First-principles data

We ran PBEsol ΔSCF, scaled to measurement on double perovskite Cs2LiLuCl6 and found that its predicted lowest Ce³⁺ 4f → 5d excitation energy is 3.60 eV.